Calculated properties

At the GW (G0W0@HSE06) level, tetragonal BaMoS4 in I41/a shows a calculated E_g of 2.7 eV. At the HSE06 level, orthorhombic Ag2O3 in Fdd2 (+2% biaxial strain in the (100) plane) shows a calculated E_g of 1.7 eV. At the BEEF-vdW level, tetragonal AgCuHgPbS4 in I-4 shows a calculated E_g of 0.0 eV. According to HSE06, orthorhombic BaNb2O6 in Pbcn has a calculated E_g of 5.1 eV. When BaNb2O6 (C2221) is measured, the band gap is 3.77 eV (powder, diffuse reflectance). At the PBEsol level, α-Ga2O3 (+1.5% shear strain between [0001] and [11-20]) shows a calculated E_g of 2.7 eV. Experiment gives unstrained Ga2O3 (α, corundum, R-3c) a band gap of 5.1 eV. At the r²SCAN+SOC level, tetragonal MgSc2Ir in P4/mmm shows a calculated E_g of 0.0 eV. At the HSE06 level, monoclinic W6Si3C2N in P2 shows a calculated E_g of 0.0 eV. At the r²SCAN50 level, hexagonal Ga4SbAs3 in P63mc shows a calculated E_g of 3.1 eV. Measurements on GaAs0.75Sb0.25 (alloy, F-43m) find a band gap of 1.08 eV (film, 300 K, photoemission). At the HSE06 level, tetragonal K2NaSbO4 in I-4 (remark: doubtful: it relaxed to a cell whose proportions differ from the given one's by over 8%) shows a calculated E_g of 4.5 eV. According to HSE06, Ta3Nb3W4Mo4 in Amm2 (Amm2 order with 67% unlike pairs) has a calculated E_g of 0.0 eV. According to r2SCAN, PtPdCo3 in Imm2 has a calculated E_g of 0.0 eV. According to r²SCAN+D3(BJ), C8H26Al2N4 in P-1 has a calculated E_g of 4.1 eV. According to HSE06+D3(BJ), triclinic PdO2F2 in P-1 has a calculated E_g of 2.1 eV. According to HSE12s, tetragonal YHf2Al4 in I4/mmm (+1.6% biaxial strain in the (001) plane) has a calculated E_g of 0.0 eV. At the PBEsol level, NbNi in Pmma (+2.4% uniaxial strain along [001], other dimensions held) shows a calculated E_g of 0.0 eV. At the PBEsol level, rhombohedral LaY3Zn3Ga in R-3m (R-3m order with 50% unlike pairs) shows a calculated E_g of 0.0 eV. According to HISS, Mo2Se3Te in R3m has a calculated E_g of 0.9 eV. As measured, Mo2Se3Te (alloy, P63/mmc) has an optical gap of 1.42 eV (1 layer, photoluminescence peak). At the HSEsol level, CdSnTe2 in P4/mmm shows a calculated E_g of 0.0 eV. At the HSE06 level, trigonal ScTiSnN in P-3m1 shows a calculated E_g of 0.0 eV. At the HSE06 level, monoclinic BiO2 in C2/c shows a calculated E_g of 2.3 eV. Experiment gives it an optical gap of 2.0 eV (monoclinic, powder, UV-Vis diffuse reflectance). At the HSE06 level, GeMoSe3Te in Pm (on the lattice of SnMoSe3Te) shows a calculated E_g of 0.0 eV. According to MGGAC, monoclinic CdRh2Se4 in C2/m has a calculated E_g of 0.6 eV. According to HSE06, rhombohedral Ag2ScAlO4 in R-3m has a calculated E_g of 3.0 eV. At the revTPSS level, tetragonal CoCu3Al4 in P4/mmm shows a calculated E_g of 0.0 eV. At the GW (G0W0@PBEsol) level, a two-dimensional structure of Ge2Bi2Se5 (+1% biaxial strain in its plane) (remark: doubtful: the cell may not be fully relaxed) shows a calculated E_g of 0.8 eV. At the GW (G0W0@HSE06) level, Al2PAs in Pmn21 (+2.4% uniaxial strain along [010], other dimensions held) shows a calculated E_g of 2.3 eV. According to DD-RSH-CAM, C7H3ClN2O2 in P-1 (+1.6% uniaxial strain along [010]) has a calculated E_g of 5.8 eV. According to r2SCAN, AgMnTiS4 in Imma (+3% biaxial strain in the (001) plane, other dimensions held) has a calculated E_g of 0.0 eV. At the HSE06 level, triclinic Ag3AuHg2O8 in P-1 (+2% uniaxial strain along [100], other dimensions held) shows a calculated E_g of 2.0 eV. At the HSE06 level, monoclinic Pb6Cd4Se4TeS5 in Pm (-3% uniaxial strain along [100]) shows a calculated E_g of 0.8 eV. According to GW (G0W0@HSE06), rhombohedral CaSnC2O6 in R-3 (+3% biaxial strain in the (0001) plane) has a calculated E_g of 6.1 eV. According to HSE06, trigonal HfPt2Se5Te in P3m1 (on the lattice of VPt2Se5Te) has a calculated E_g of 0.0 eV.